First-principles data

tetragonal Ti3HfCN3 [P4/mmm], +3% uniaxial deformation along [110]
functional: DFT-PBEsol
volume per atom: 10.2 A^3/atom

monoclinic TaAs2 [C2/m], -1.5% uniaxial deformation along [010]
functional: PET-OMAD-S (machine-learned potential)
volume per atom: 17.6 A^3/atom

Mn2AlB2 MAB phase [Cmmm]
functional: MACE-MPA-0 (machine-learned potential)
volume per atom: 9.0 A^3/atom
measured: volume 9.35 Å³/atom (diffraction)

tetragonal Mo2RhNi [P4/mmm]
functional: DFT (LDA)
volume per atom: 13.2 A^3/atom